Calculated properties

Compound & Symmetry & Method & Formation enthalpy [eV atom⁻¹] & observed \\
\hline
CoN$_{2}$Ti$_{4}$ & Cmcm & r²SCAN & -1.29 & - \\
Bi$_{3}$Cd$_{2}$Sr$_{2}$ & C2/m & r2SCAN+rVV10 & -0.66 & - \\
Ga$_{8}$InPd$_{16}$Zr$_{7}$ & Fm$\bar{3}$m & GGA-PBEsol & -0.72 & - \\
Ti4AgN2 & Cmcm & r²SCAN & -1.14 & - \\
KO$_{7}$V$_{3}$ & C2/m & r²SCAN & -2.60 & - \\
Bi$_{3}$O$_{6}$Sc & R$\bar{3}$ & HSEsol & -1.77 & - \\
Ge$_{2}$KPt & Cmcm & r²SCAN & -0.34 & - \\
Fe$_{7}$Ni$_{3}$ & C2/m & r²SCAN & -0.04 & - \\
HfN$_{5}$Ti$_{5}$ & C2/m & DFT-LDA & -2.00 & - \\
cubic perovskite cesium cadmium fluoride & - & r²SCAN & -2.73 & - \\
Hg & P6/mmm & r²SCAN & 0.00 & - \\
CuB4O7 & Cmcm & r2SCAN+U & -2.35 & - \\
BaGe$_{7}$P$_{12}$ & R$\bar{3}$ & r2SCAN+rVV10 & -0.23 & - \\
Sr3Hg2 & P4/mbm & r²SCAN & -0.48 & - \\
Bi$_{2}$O$_{2}$Se & I4/mmm & HSE & -0.90 & formation enthalpy -438 kJ/mol (give or take 0.035, at 298 K, from decomposition pressures) \\
Bi$_{3}$FeNb$_{12}$O$_{36}$ & P1 & r²SCAN & -2.60 & - \\